TaMo2N3 [P-6m2]
functional: PET-OMat-S (machine-learned potential)
bulk modulus: 351 GPa

LaNi4Cu [P-6m2], +1% uniaxial strain along [0001]
functional: DFT (PBEsol)
volume: 14 Å³ per atom

Sr2SnRuO6 [I4/m]
functional: DFT (PBEsol)
density of states within about 0.2 eV of the Fermi level: 0.494 states/eV per atom
spin polarisation near the Fermi level: -99.55 %
largest spin moment on one atom: 1.376 μB

Pt2CuAl [P4/mmm]
functional: DFT (PBE)
volume: 14 Å³ per atom

dicobalt carbide [Pnnm]
functional: WC
calculated band gap: 0.0 eV

RuRhCo2 [P3m1], +1.5% biaxial strain in the (0001) plane
functional: DFT (PBEsol)
magnetic moment: 0.8 μB per atom

ZnFeSe2 [P-4m2], +1% uniaxial strain along [001]
functional: rev-vdW-DF2
magnetic moment: 0.0 μB per atom

Cs2VMo3O12 [C2]
functional: PBE+U
magnetic moment: 0.1 μB per atom

P-gold monobromide, +2.4% biaxial strain in the (001) plane, other dimensions held
functional: DFT-LDA
hole mass (harmonic mean over directions): 0.658 m_e

Pb4C3Ge [P-4m2], +2% biaxial strain in the (001) plane, other dimensions held
functional: SevenNet-0 (machine-learned potential)
remark: doubtful: it relaxed to a cell whose proportions differ from the given one's by over 8%
energy relative to the unstrained cell: 7.250 meV/atom
mean in-plane stress, positive in tension: 2.527 GPa

ScHf2Nb [Pmm2], -1.5% biaxial strain in the (001) plane
functional: rSCAN
calculated band gap: 0.0 eV

GdZnGe [P6_3/mmc]
functional: PBE+U
formation energy: -0.7 eV per atom

SnSSe [C2/m]
functional: PET-OMat-S (machine-learned potential)
remark: doubtful: it includes the strain energy of another functional's geometry
formation energy: -0.3 eV per atom

ZrAl5C6 [C2/m], +4.5% shear strain between [010] and [001]
functional: r2SCAN meta-GGA
density of states within about 0.4 eV of the Fermi level: 0.497 states/eV per atom
energy relative to the unstrained cell: 4.011 meV/atom
shear stress: 2.778 GPa

ordered CuIn0.5Al0.5O2 [Imm2], -1% biaxial strain in the (100) plane
functional: LDA+U
calculated band gap: 1.1 eV

cubic barium plumbate
functional: vdW-DF
volume: 18 Å³ per atom
measured: BaPbO3 (C2/m): volume = 15.47 Å³/atom (diffraction)

trigonal yttrium oxide sulfide, +1% biaxial strain in the (11-20) plane
functional: DFT (PBEsol)
electron effective mass: 0.65 electron masses

Na2CoAlO4 [C2/m], -2.4% uniaxial strain along [001]
functional: DFT (PBEsol)
longest distance from Co to its first shell of neighbours: 1.934 Å
mean transverse strain: 0.525 %

CdVO3 [Cmmm]
functional: revTPSS
remark: doubtful: it includes the strain energy of another functional's geometry
formation energy: -1.5 eV per atom

Ru9Rh [P-6m2], -2% biaxial strain in the (0001) plane
functional: DFT (PBEsol)
volume: 13 Å³ per atom

CaPt5 [P6/mmm], +2% biaxial strain in the (11-20) plane
functional: PET-OMat-S (machine-learned potential)
volume: 19 Å³ per atom

Li2BeCrO4 [C222_1]
functional: PBE+U
lattice constant a: 7.116 Å
lattice constant b: 7.264 Å
lattice constant c: 6.248 Å

ScZnAlO4 [R3m], -2% biaxial strain in the (0001) plane
functional: DFT (PBEsol)
volume: 11 Å³ per atom

PtGe4 [P4/nbm]
functional: DFT (PBEsol)
formation energy: -0.2 eV per atom